First-principles data

Mo2W2SeTe7 [#6], Sb_{Te} (site 5 of 7), 1/14 substitution / PET-MAD-S 1.6 (machine-learned potential) (remark: doubtful: it includes the strain energy of another functional's geometry) / substitution energy: 0.98 eV
theta-TaN [#187], (11-20)-oriented surface, 7.3-Å-thick slab / r2SCAN / work function φ: 4.57 eV; vs measured: TaN (phase not stated): work function = 4.3 eV (film, approximate, gate metal)
AlGaIn2N4 [#82], Ga_{In} (q = 0) (site 1 of 2), 32-atom cell, chemical potentials of the pure elements / PBE+D3(BJ) (remark: doubtful: it includes the strain energy of another functional's geometry) / defect formation enthalpy ΔHf: -0.88 eV
In2O3 [#152], (0001)-oriented surface, 4.9-Å-thick slab / PBE / computed direct gap Eg,dir: 1.169 eV; vs measured: bulk In2O3 (cubic bixbyite, Ia-3): band gap = 2.7 eV (single crystal, photoemission)
zinc-blende AlAs [F-43m], (110) surface, 14.1 Å film / MACE-MPA-0 (machine-learned potential) / E_surf: 0.65 J/m^2
Sb3AsSe3 [#160], Va_{As} (q = 0), 28-atom cell, chemical potentials of the pure elements / r2SCAN (remark: doubtful: it includes the strain energy of another functional's geometry) / defect formation enthalpy ΔHf: 1.83 eV
α-GeSe [Pnma], sheet, 3 layers / HSE06@PBE / electron affinity χ: 3.42 eV; vs measured: GeSe (Pnma): electron affinity = 4.27 eV (ionisation energy less the band gap)
HfTi2Co3Ge2Si [Pm] / MACE-MPA-0 (machine-learned potential) / B0: 178 GPa
InGaZnO4 [R3m], (11-20) surface, 8.4 Å film / PBE0+D4 (remark: doubtful: the cell's symmetry or starting geometry may have kept it from a lower structure) / IP: 7.49 eV
ScLiTe4 [#14] / PBEsol (remark: doubtful) / polycrystalline shear modulus in the Voigt-Reuss-Hill approximation: 17.20 GPa / Hill-averaged Young's modulus: 44.37 GPa / isotropic Poisson ratio (VRH): 0.290 / isotropic aggregate VP: 3.234 km s⁻¹ / vt (polycrystal): 1.758 km s⁻¹ / Debye temperature ΘD from the average sound velocity: 192.4 K
AlGaP2 [#156], (11-20)-oriented surface, 5.8-Å-thick slab / PBE / electron affinity χ: 4.56 eV
In3PAs2 [#44] / PBEsol / cell length a: 4.256 Å / length of lattice vector b: 12.77 Å / lattice parameter c: 6.012 Å
1T-CrTe2, two-dimensional (2D) nanosheet, number of layers: 1 / LDA / work function φ: 5.45 eV
Zn3SSe2 [#36], (100)-oriented surface, 11.7-Å-thick slab / HSE06@PBE / IP: 6.59 eV
Fe2Li2CS [#99] / LAK (remark: doubtful) / electronic density of states near the Fermi level (within about 0.4 eV): 0.374 states/eV per atom
Al2In4As3Sb3 [#1], Sb_{Al} (q = 0) (next to 3 As and 1 Sb), 24-atom cell, chemical potentials of the pure elements / PBE / defect formation enthalpy ΔHf: 1.47 eV